formula; symmetry; system; theory; calculated widest gap in the density of states around E_F [eV]; calculated energy separation between the highest filled and lowest empty states [eV]; measured
rhombohedral IGZO; R3m; neutral Inᵢ, 28-atom supercell, +0.8% in-plane biaxial strain, (0001)-oriented in the ordered crystal's frame; PBE; 0.533; 0.000; undoped InGaZnO4 (R-3m): band gap 3.27 eV (powder, optical gap)
monoclinic GeSi₂N₄; Pm; Ce_Si (site 1 of 4), site fraction 1/12; PBE0; 3.963; 3.963; -
trigonal Al₄Se₃S; P3m1; neutral V_Al (site 3 of 4), 32-atom supercell; HSE06; 1.109; 0.000; -
hexagonal MgZnO₂; P6̄m2; -; PBE; 1.402; 1.402; Mg0.5Zn0.5O (alloy): band gap 4.5 eV (film)